Simulation summary

LiIn2SbO6 in Pmn2_1; r2SCAN; volume per atom 12.2 Å3/atom
α-BeCl2 in Ibam; r²SCAN+D3; volume per atom 21.9 Å3/atom [experiment: volume 22.58 Å³/atom (diffraction)]
LiTaSiO5 in Cc; r2SCAN; volume per atom 11.9 Å3/atom [experiment: LiTaSiO5 (P21/c): volume 11.91 Å³/atom (diffraction)]
AlPS4 in P-42c; rev-vdW-DF2; volume per atom 24.0 Å3/atom [experiment: AlPS4 (P222): volume 23.99 Å³/atom (diffraction)]
trirutile ZnTa2O6; r²SCAN+D4; volume per atom 11.4 Å3/atom [experiment: ZnTa2O6 (Pbcn): volume 11.32 Å³/atom (diffraction)]
Na3CoF6 in P21/c; r²SCAN+U; volume per atom 12.1 Å3/atom
KAgCl2 in Pmn21; PBEsol; volume per atom 25.1 Å3/atom
TaSeI in P6_3mc; r²SCAN+rVV10; volume per atom 24.3 Å3/atom
ZrBr3 in P6_3/mcm; r²SCAN+rVV10; volume per atom 30.6 Å3/atom
ZrSiSb in Pnma; r2SCAN; volume per atom 20.6 Å3/atom
Y2HTe2 in P-6m2; LDA; volume per atom 21.9 Å3/atom
Mg3Ga4Se9 in P-3m1; r²SCAN+rVV10; volume per atom 23.5 Å3/atom
Li2Mo3Ir15 in Cmmm; PBEsol; volume per atom 13.9 Å3/atom
LiNiSb in P6_3/mmc; PBEsol; volume per atom 16.9 Å3/atom
KBr2(ClO2) in C2; r2SCAN; volume per atom 28.5 Å3/atom
Ba2BiSb2 in C2/m; r²SCAN+rVV10; volume per atom 37.1 Å3/atom [experiment: Ba2BiSb2 (Immm): volume 36.55 Å³/atom (293 K, diffraction)]
Cs3LiGa8 in I-4m2; r2SCAN; volume per atom 27.1 Å3/atom
ScIrSi in Pnma; r2SCAN; volume per atom 15.9 Å3/atom
Te3SeO8 in P2_1; HSE06+D3; volume per atom 14.2 Å3/atom [experiment: Te3SeO8 (P-1): volume 14.64 Å³/atom (diffraction)]
Rb2OTe in P321; r2SCAN; volume per atom 32.0 Å3/atom
LiHgSbS3 in Cc; r²SCAN+rVV10; volume per atom 22.7 Å3/atom
PtUO4 in Immm; r²SCAN+D4; volume per atom 15.1 Å3/atom
Zr4SBr2 in R3m; r2SCAN; volume per atom 23.6 Å3/atom
Pb2GeS4 in P2_1/c; r²SCAN+rVV10; volume per atom 25.5 Å3/atom [experiment: volume 25.22 Å³/atom (diffraction)]
CaMgAu in I4/mmm; PBEsol; volume per atom 23.4 Å3/atom
ZrBrCl2 in Cmcm; r²SCAN+D4; volume per atom 28.9 Å3/atom
NaCdPb in P4/nmm; PBE; volume per atom 28.9 Å3/atom
LaPtSb in F-43m; r2SCAN; volume per atom 26.7 Å3/atom
YGaSeO6 in P312; r2SCAN; volume per atom 11.4 Å3/atom
Th3Zr2BBi3 in P6_3/mcm; r²SCAN+rVV10; volume per atom 25.5 Å3/atom
Ca2InN in Cmcm; r2SCAN; volume per atom 21.9 Å3/atom [experiment: volume 22.16 Å³/atom (diffraction)]
CsRbCl2F2 in I4mm; r2SCAN; volume per atom 26.9 Å3/atom